crystal & space group & method & calculated E$_{gap}$ [eV] & measured \\
\hline
lead oxide (PbO) & #129 & r²SCAN & 1.8 & band gap = 1.9 eV (tetragonal alpha-PbO, optical measurement) \\